Calculated properties

HSE06+BSE predicts that SiGeN2O [P1, #1] (-0.75% (001) biaxial strain) has a RI at 589 nm (incl. excitons) of 2.006.
PBEsol gives BaZnMgTe3 [Cmcm, #63] a formation energy from the elements of -0.85 eV atom⁻¹.
SevenNet-0 (machine-learned potential) predicts that SrCO3 [R3m, #160] (remark: without LO-TO splitting) has a maximum zone-center phonon frequency (no LO-TO splitting) of 1379 cm⁻¹. Experimentally, SrCO3 (Pnma) has a highest zone-centre phonon of 1546 cm⁻¹ (298 K, Raman spectroscopy).
r²SCAN-L predicts that ZrTiSe6 [Pm, #6] (remark: doubtful: it includes the strain energy of another functional's geometry) has an enthalpy of mixing ΔH_mix from the P21/m end members ZrSe3 and TiSe3 of 10.98 meV atom⁻¹.
r²SCAN+D3(BJ) gives Mo3SnS7Se [P3m1] a lowest optical-branch frequency at the BZ center (negative for an imaginary mode) of 17.51 cm⁻¹.
PBEsol predicts that AlB5N6 [P3m1, #156] (at 5 GPa) has a lowest optical-branch frequency at the BZ center (negative for an imaginary mode) of 152.2 cm⁻¹, an average lattice thermal conductivity at room temperature of 250.1 W/mK, a lattice contribution to the thermal conductivity normal to the c axis at room temperature of 326.8 W/mK and a lattice thermal conductivity (κxx + κyy + κzz)/3 at room temperature with one isotope per element of 313.3 W/mK.
PBEsol predicts that HfZrTiN3 [P-3m1] has a lowest optical-branch frequency at the BZ center (negative for an imaginary mode) of 77.87 cm⁻¹, a basal-plane resistivity due to electron-phonon scattering at room temperature of 18.03 μΩ-cm, a phonon-limited resistivity along the c axis at room temperature of 19.45 μΩ-cm, a dimensionless electron–phonon coupling λel-ph of 0.693 and a mean free path le of conduction electrons at room temperature of 4.706 nm.
PET-OMat-S (machine-learned potential) gives β-Si3N4 [P6_3/m, #176] (-2% [0001] uniaxial strain) a mean atomic volume of 10.5 A^3/atom. Measurements on unstrained Si3N4 (P63/m) find a volume of 10.40 Å³/atom (295 K, diffraction).
PBEsol gives Fr5HF4 [I4/m, #87] a directionally averaged hole effective mass (harmonic mean) of 1.271 m_e, a Voigt–Reuss–Hill shear modulus of 9.53 GPa, a VRH Young's modulus of 24.76 GPa, a C11 of 38.26 GPa and a C12 of 13.57 GPa.
PBEsol predicts that Zn5Se3Te2 [Imm2, #44] has a directionally averaged hole effective mass (harmonic mean) of 0.201 m_e, a Voigt–Reuss–Hill shear modulus of 26.66 GPa, a VRH Young's modulus of 69.38 GPa, a Poisson's ratio (Hill) of 0.301 and a longitudinal wave velocity of the polycrystalline aggregate of 4.107 km s⁻¹.
r²SCAN+SOC gives NbAu [P2_1/m, #11] a density of states within about 0.2 eV of the Fermi energy of 0.828 states/eV per atom and an avg. Fermi velocity vF of 4.816 10⁵ m/s.
r2SCAN predicts that Ta8Ga [I4/mmm, #139] (remark: without LO-TO splitting) has a maximum zone-center phonon frequency (no LO-TO splitting) of 188 cm⁻¹.
RS-DDH predicts that Sr2GeSe4 [P21/m] has a computed band gap Eg of 2.63 eV. Measurements on Sr2GeSe4 (Ama2) find a band gap of 2.0 eV (optical).
HSE12s predicts that SrCu4As2 [R-3m, #166] has a density of states within about 0.2 eV of the Fermi energy of 0.095 states/eV per atom.
r²SCAN+D3(BJ) predicts that Rb2LiTcO4 [I-4, #82] has an average electron effective mass of 2.00 m_e.
PBEsol predicts that OsTlOCl4 [C2/m, #12] (+2% (100) biaxial strain) has a density of states within about 0.2 eV of the Fermi energy of 0.526 states/eV per atom.